Computed values

Crystal, Symmetry, Case, Method, Remark, Result, experimental value
GeSi₃C₃Sn, Cm, -, r2SCAN meta-GGA, -, theoretical bandgap 0.20 eV, -
TlAsF₄, C2, -, r2SCAN meta-GGA, -, volume per atom 18.7 Å3/atom, -
Ta₂WTi₃, Amm2, -, vdW-DF3-opt2, doubtful: it includes the strain energy of another functional's geometry, E_f 0.02 eV atom⁻¹, -
ordered HfTa₀.₅Nb₂.₅S₆, P1, -, GGA-PBEsol, -, Debye temperature from elastic constants 344.0 K, -
AgSnSb, F4̄3m, -, vdW-DF2, without LO-TO splitting, highest phonon wavenumber at q = 0 (without LO–TO splitting) 83 1/cm, -
Hf₂ZrTi₃N₆, C2/m, -0.8% uniaxial strain along [100], HSE06 hybrid DFT, -, "density of states within about 0.4 eV of the Fermi energy 0.314 states/eV per atom; strain energy 0.756 meV per atom; uniaxial stress (+ tensile, − compressive) -3.252 GPa", -
zincblende HgSe, F4̄3m, -0.5% uniaxial strain along [111], N12, -, "strain energy 0.148 meV per atom; uniaxial stress (+ tensile, − compressive) -0.281 GPa", -
TaVCo₆, Cmmm, -, AM05, doubtful: it includes the strain energy of another functional's geometry, E_f -0.13 eV atom⁻¹, -
Y₃Al, Pm3̄m, -, DFT-LDA, -, volume per atom 25.2 Å3/atom, -
LiScI4, P2/m, -, HISS+SOC, -, theoretical bandgap 2.68 eV, -
ordered Zr₀.₅Ti₀.₅N, P6̄m2, -, BLYP, -, density of states within about 0.2 eV of the Fermi energy 0.280 states/eV per atom; avg. Fermi velocity vF 4.162 10⁵ m/s, -
LiYPdGe, F4̄3m, -, DFT-LDA, -, E_f -0.81 eV atom⁻¹, -
Ti₂WNi, Fm3̄m, +1% uniaxial strain along [001], HSE06 hybrid DFT, -, theoretical bandgap 0.00 eV, -
ZrSn₂S₅Se, P3m1, -, rVV10, -, bulk modulus B 37 GPa, -
Y₂PdAuAl₄, Amm2, -, PET-OMat-S (machine-learned potential), -, bulk modulus B 93 GPa, -
ordered Cd₀.₆Zn₀.₄S₀.₈Te₀.₂, R3m, -, r2SCAN0, -, theoretical minimum direct band gap 2.092 eV, -
AuInSn₂, P4/mmm, -, PET-OMat-S (machine-learned potential), -, "single-crystal elastic constant C44 17.67 GPa; Hill-averaged Poisson ratio 0.393; longitudinal sound velocity vl (polycrystalline) 2.782 km/s; speed of sound (shear waves, polycrystal) 1.167 km/s; Debye temperature from elastic constants 134.2 K", -
Ba₆Bi₃IBr₂, C2/m, on the lattice of Sr6Bi3IBr2, SevenNet-l3i5 (machine-learned potential), -, lowest zone-centre optic mode frequency (negative when imaginary) 39.64 1/cm, -
LaNi₂P₂, I4/mmm, -1% biaxial strain in the (001) plane, HSEsol+SOC, -, density of states within about 0.2 eV of the Fermi energy 0.422 states/eV per atom, -
CaMgTi₂O₆, R3, -, GGA-PBEsol, -, E_f -3.14 eV atom⁻¹, -
In4GaN5, Imm2, -, sX-LDA, -, theoretical bandgap 0.41 eV, "Ga0.2In0.8N (alloy, P63mc): band gap 0.98 eV (film, 10 K, photoluminescence)"
Cu2GeSe2Te, Imm2, -, GGA-PBEsol, -, volume per atom 22.7 Å3/atom, -
Lu₂C₃N₆, C2/m, -, MS1, -, electron band mass 0.79 m_e, -
orthorhombic BaSi₂, Pnma, -, r2SCAN meta-GGA, -, theoretical bandgap 1.04 eV, "band gap 1.3 eV (orthorhombic, BaSi2 type, 300 K, indirect; one of two listed values)"
Co₃Si₂, R3̄m, on the lattice of Co3Ge2, GGA-PBEsol, -, lowest zone-centre optic mode frequency (negative when imaginary) 80.64 1/cm, -
CsTaOBrF₃, P1, -, HSE06+D3(BJ), doubtful, directional harmonic mean hole mass ⟨1/mh*⟩⁻¹ 4.770 m_e, -
Cd₅Hg₂S₆Se, Imm2, -, r2SCAN meta-GGA, -, volume per atom 26.0 Å3/atom, -
LiNbS3, Amm2, -, GGA-PBEsol, -, E_f -0.82 eV atom⁻¹, -
ZnTe, R3m, -, r2SCAN meta-GGA, -, lowest zone-centre optic mode frequency (negative when imaginary) 27.05 1/cm, -
Fe₂Ni₂Tl, R3̄m, -, GGA-PBEsol, -, volume per atom 13.0 Å3/atom, -
TlSbF₆, C2/m, -1% biaxial strain in the (001) plane, GGA-PBEsol, -, theoretical bandgap 4.19 eV, -
Sr₂SbBr, I4₁/amd, -, MS-B86bl, doubtful, electron band mass 0.43 m_e, -